Bi4PO4I in C2/m, -1% biaxial strain in the (010) plane by PBE+D3 => theoretical min. direct gap 0.145 eV
tetragonal Br10 K3 O1 Re2 in I4/mmm, no. 139, ε_[001] = -2%, uniaxial by MACE-MPA-0 (machine-learned potential) => average volume per atom 33 A^3/atom
gamma-CuBr, [110] axis strained by +1.6%, remaining dimensions unchanged by PBEsol => lowest zone-center optical phonon frequency (negative if imaginary) 136.1 cm⁻¹
rhombohedral Cr3 Mn1 Nb1 Ta1 in R3m, no. 160 by MACE-MPA-0 (machine-learned potential) => E_form -0.1 eV atom⁻¹
rhombohedral Al2 O3 in R3m, no. 160, ε_[0001] = +2.4%, uniaxial by PBE+D4 => average volume per atom 9 A^3/atom [lab value: unstrained Al2 O3 (R-3c): volume 8.47 Å³/atom (diffraction)]
hexagonal As1 Na3 in P6_3/mmc, no. 194 by PBEsol+D4 => average volume per atom 24 A^3/atom [lab value: volume 25.17 Å³/atom (diffraction)]
PbGe2C in P3m1 by r2SCAN+rVV10 => average volume per atom 20 A^3/atom
trigonal C3 Si3 Sn1 Ti1 in P3m1, no. 156 by rev-vdW-DF2 => density 4.451 g/cc, ⟨dNN⟩ 2.030 angstrom, a 3.101 angstrom, c lattice constant 12.85 angstrom, mean radius of the first coordination shell around the titanium site 2.685 angstrom
B2 TiZn in Pm-3m by WC (remark: without LO-TO splitting) => highest-frequency Γ mode without LO–TO splitting 230 cm⁻¹
Cd1 Mo1 O6 W1, nanosheet by PBEsol => DOS near EF (about ±0.2 eV) 0.385 states/eV per atom
hexagonal La2O3 in P-3m1, -0.5% biaxial strain in the (0001) plane by PBE+D3(BJ) => energy relative to the unstrained structure 0.605 meV per atom, mean in-plane normal stress in the tension-positive convention -1.182 GPa
Ge1 Se2 Sn1, nanosheet, in-plane εxx = εyy = +1% by PBEsol+SOC (remark: doubtful) => VBM depth below vacuum 4.7 eV